Simulation summary

With r2SCAN, we obtain for Sc2O3 [Pbcn] (on the lattice of In2O3) a lowest optical phonon frequency at Γ (imaginary shown as negative) of 109.0 cm^-1, a mean electronic dielectric constant ε∞ of 4.577 and a polarization-averaged long-wavelength refractive index of 2.139. Experiment gives unstrained Sc2O3 (Ia-3) an electronic permittivity of 3.96 (square of refractive index) and a refractive index of 1.994 (at 589 nm).
With PBEsol, we obtain for CoNi2CuAl4 [Pmmm, No. 47] a lowest optical phonon frequency at Γ (imaginary shown as negative) of 109.9 cm^-1, a λe-ph of 0.304 and an average distance an electron travels between collisions at 300 K of 11.48 nm.
Calculations on SrAl2P2 [R-3m] with r2SCAN yield a lowest optical phonon frequency at Γ (imaginary shown as negative) of 122.0 cm^-1.
With PBEsol, we obtain for LaAuOS [Cmme, No. 67] a lowest optical phonon frequency at Γ (imaginary shown as negative) of 38.61 cm^-1.
With LDA, we obtain for KTaO3 [Pm-3m] (remark: doubtful) a lowest optical phonon frequency at Γ (imaginary shown as negative) of 114.0 cm^-1.
Calculations on ordered PbS0.5Se0.5 [P-4m2, No. 115] with r2SCAN yield a lowest optical phonon frequency at Γ (imaginary shown as negative) of -38.53 cm^-1.
With r2SCAN, we obtain for CdRuNiPb [F-43m, No. 216] a lowest optical phonon frequency at Γ (imaginary shown as negative) of 108.9 cm^-1.
With PBEsol, we obtain for Cd2Br3Cl3 [C2] (at 1 GPa) a lowest optical phonon frequency at Γ (imaginary shown as negative) of 35.55 cm^-1, a mean electronic dielectric constant ε∞ of 4.036 and a polarization-averaged long-wavelength refractive index of 2.009.
With r2SCAN, we obtain for Cu2ZnSnS4 [P-42c, No. 112] a lowest optical phonon frequency at Γ (imaginary shown as negative) of 66.72 cm^-1, an average lattice thermal conductivity at 300 K of 9.171 W/m·K, a phonon thermal conductivity perpendicular to the c-axis at 300 K of 9.140 W/m·K, a phonon thermal conductivity along the c-axis at 300 K of 9.231 W/m·K and a mean κ_lat of the monoisotopic crystal at T = 300 K of 9.266 W/m·K. Measurements on Cu2ZnSnS4 (I-4) find a thermal conductivity of 5.1 W/(m K) (single crystal, 295 K, 3-omega method).
Calculations on HfSn3Zr4N2 [Fmmm, No. 69] with r2SCAN yield a lowest optical phonon frequency at Γ (imaginary shown as negative) of -56.13 cm^-1.
Calculations on ScTiCo4 [F-43m, No. 216] with PBEsol yield a lowest optical phonon frequency at Γ (imaginary shown as negative) of 107.1 cm^-1.
Calculations on CsCdTlCl6 [P312, No. 149] ((0001) in-plane biaxial strain of +1.5%) with r2SCAN yield a lowest optical phonon frequency at Γ (imaginary shown as negative) of 42.21 cm^-1, a mean electronic dielectric constant ε∞ of 2.761 and a polarization-averaged long-wavelength refractive index of 1.662.
With r2SCAN, we obtain for ordered AgCa0.5Sr0.5Cl3 [R3, No. 146] a lowest optical phonon frequency at Γ (imaginary shown as negative) of 48.05 cm^-1, a mean electronic dielectric constant ε∞ of 3.092, a polarization-averaged long-wavelength refractive index of 1.758 and an optical birefringence (extraordinary minus ordinary) of -0.003.
With MACE-MPA-0 (machine-learned potential), we obtain for LaGaSe2 [P2_1, No. 4] ((001) in-plane biaxial strain of +1%) a lowest optical phonon frequency at Γ (imaginary shown as negative) of 50.65 cm^-1.
With HSE06, we obtain for PbCd2ZnSe4 [Pm, No. 6] a lowest optical phonon frequency at Γ (imaginary shown as negative) of 22.53 cm^-1.
Calculations on Cd3Hg3Se2Te4 [Cm, No. 8] (uniaxial strain ε = +2.4% along [010]) with PET-MAD-S 1.6 (machine-learned potential) yield a lowest optical phonon frequency at Γ (imaginary shown as negative) of 21.11 cm^-1.
With r2SCAN, we obtain for ordered In0.8Ga0.2Sb [Imm2, No. 44] ((001) in-plane biaxial strain of -1.2%) a lowest optical phonon frequency at Γ (imaginary shown as negative) of 36.46 cm^-1.
Calculations on HgZnSe2 [R3m] with r2SCAN yield a lowest optical phonon frequency at Γ (imaginary shown as negative) of 17.17 cm^-1.
Calculations on Ga7NAs6 [I-4m2, No. 119] with PBEsol yield a lowest optical phonon frequency at Γ (imaginary shown as negative) of 46.55 cm^-1.
Calculations on chalcopyrite CuGaTe2 (ε = +1.5% along [001], all other strain components zero) with PBEsol yield a lowest optical phonon frequency at Γ (imaginary shown as negative) of 57.32 cm^-1.
With HSE06, we obtain for ordered In0.5Al1.5NP [P3m1, No. 156] a lowest optical phonon frequency at Γ (imaginary shown as negative) of 78.60 cm^-1.
Calculations on ordered Mg0.25Zn0.75ZrRh [I4mm, No. 107] with PBEsol yield a lowest optical phonon frequency at Γ (imaginary shown as negative) of 59.90 cm^-1.
With PBEsol, we obtain for HfFeIrIn [F-43m] (-1.2% biaxial strain in the (110) plane) a lowest optical phonon frequency at Γ (imaginary shown as negative) of 160.2 cm^-1.
With PBEsol, we obtain for Y2AuGe [Amm2, No. 38] (in the unit cell of Y2PdGe) a lowest optical phonon frequency at Γ (imaginary shown as negative) of 86.83 cm^-1.